Calculated properties

Formula	Symmetry	System	Functional	Remark	Result	experimental value
ordered Fe3Ga0.5Al0.5	No. 65	-	DFT (r2SCAN)	-	G 55 GPa; tensile modulus 149 GPa	-
InNaTe2	No. 140	-	DFT (r2SCAN)	-	volume per atom 32 Å3/atom	volume = 31.53 Å³/atom (diffraction)
Ta2Si	No. 62	-	DFT (r2SCAN)	-	mass per unit volume 13.30 g/cm3; energy relative to competing phases 29 meV/atom; E_coh 7.44 eV/atom; D(E_F) 0.31 per eV per atom	Ta2Si (tetragonal, I4/mcm): density = 13.54 g/cm³ (theoretical density)
Cd2HgS3	No. 9	Ag-for-Cd substitution (AgCd)	the study of a defect in HSE06 (with r2SCAN+rVV10's lattice and size correction)	-	donor level below the CBM (HSE06) 1.22 eV; acceptor transition level of the defect above the valence band maximum (HSE06) 0.40 eV; deepest defect transition level measured from the nearer of the VBM and CBM (HSE06) 0.40 eV	-
In2TeS5	P1	-	G0W0 with spin-orbit coupling	-	computed E_gap 2.8 eV	-
K3BiO4	P-1	-	G0W0 with spin-orbit coupling	-	computed E_gap 3.8 eV	-
cubic Sc2O3	-	-	an optimally tuned hybrid	-	computed E_gap 6.5 eV	band gap = 6.0 eV (approximate)
Bi12Au4Cs	No. 204	-	r2SCAN+rVV10	-	computed E_gap 0.0 eV	-
AgCa2Sr(0 1 0)	No. 63	-	DFT (r2SCAN)	-	r2SCAN E_ads(NH3, molecular) -0.74 eV	-
In23WSc8	No. 123	-	DFT (r2SCAN)	-	mass per unit volume 7.45 g/cm3; energy relative to competing phases 54 meV/atom; E_coh 3.32 eV/atom; D(E_F) 0.47 per eV per atom	-
PbBe2SiP4(1 1 0)	No. 82	-	band alignment in G0W0 (on r2SCAN's bands)	from the mean of two faces 0.4 eV apart	ionization energy (G0W0) 6.02 eV; G0W0 electron affinity 5.22 eV	-
Hf15OsGe16	Cm	-	DFT-PBEsol	-	ΔE_f -0.6 eV/atom	-
Zn16Ta7NbN24	Pm	-	r2SCANh	-	computed E_gap 3.4 eV	-
HgMg2Se3	No. 115	-	hybrid DFT (HSE06)	-	computed E_gap 1.5 eV	-
Ga7Cu8SiO16	No. 12	-	r2SCANh	-	mass per unit volume 6.19 g/cm3; energy relative to competing phases 97 meV/atom	-
α-YC2	-	-	DFT (r2SCAN)	-	ΔE_f -0.4 eV/atom	formation enthalpy = -113 kJ/mol (tetragonal, 298 K)